First-principles data

At the GGA-PBEsol level, rhombohedral barium hexafluorotitanate (R-3m, no. 166) (remark: without LO-TO splitting) shows a top zone-centre optical mode of 607 1/cm.
According to GGA-PBEsol, cubic LaPb3 intermetallic (Pm-3m, no. 221) (remark: without LO-TO splitting) has a top zone-centre optical mode of 120 1/cm.
According to PET-OMat-S (machine-learned potential), tetragonal YC2 (I4/mmm) (-3% uniaxial strain along [001], other dimensions held) (remark: without LO-TO splitting) has a top zone-centre optical mode of 1693 1/cm.
At the GGA-PBEsol level, breithauptite (nickel antimonide) (+3% uniaxial strain along [0001], other dimensions held) (remark: without LO-TO splitting) shows a top zone-centre optical mode of 230 1/cm.
According to PET-OMAD-S (machine-learned potential), hcp Hf (P63/mmc) (remark: without LO-TO splitting) has a top zone-centre optical mode of 115 1/cm.
At the PET-OMat-S (machine-learned potential) level, tetragonal titanium tantalum vanadium carbide (TiTaVC3) (I4mm, no. 107) (remark: without LO-TO splitting) shows a top zone-centre optical mode of 701 1/cm.
According to DFT-LDA, fluorite-type lanthanum dihydride (+1% biaxial strain in the (001) plane) (remark: without LO-TO splitting) has a top zone-centre optical mode of 976 1/cm.
At the GGA-PBEsol level, hcp magnesium (P63/mmc, no. 194) (remark: without LO-TO splitting) shows a top zone-centre optical mode of 261 1/cm. As measured, it has a highest zone-centre phonon of 7.23 THz (hcp, 290 K, Γ3+ mode, from force-constant fit to measured phonon data).
According to GGA-PBEsol, B2 MgY (+2.4% uniaxial strain along [110], other dimensions held) (remark: without LO-TO splitting) has a top zone-centre optical mode of 230 1/cm.
According to GGA-PBEsol, dolomite C2CaMgO6 (remark: without LO-TO splitting) has a top zone-centre optical mode of 1442 1/cm. As measured, it has a highest zone-centre phonon of 1441 cm⁻¹ (295 K, Raman).
According to MACE-MPA-0 (machine-learned potential), tetragonal Ti2RuAl intermetallic (P4/mmm, no. 123) (remark: without LO-TO splitting) has a top zone-centre optical mode of 299 1/cm.
At the GGA-PBEsol level, β-beryllium oxide (remark: without LO-TO splitting) shows a top zone-centre optical mode of 975 1/cm. In the lab, BeO (bromellite, P63mc) shows a highest zone-centre phonon of 1097 cm⁻¹ (Raman).